Computed values

| Formula | Case | Functional | Remark | Highest optical phonon frequency at Γ [1/cm] | experiment |
|---|---|---|---|---|---|
| α-Bi2Se3 | +2% biaxial strain in the (0001) plane | LDA | without LO-TO splitting | 174 | unstrained Bi2Se3 (rhombohedral alpha, R-3m): highest zone-centre phonon 172 cm⁻¹ (single crystal, Raman spectroscopy) |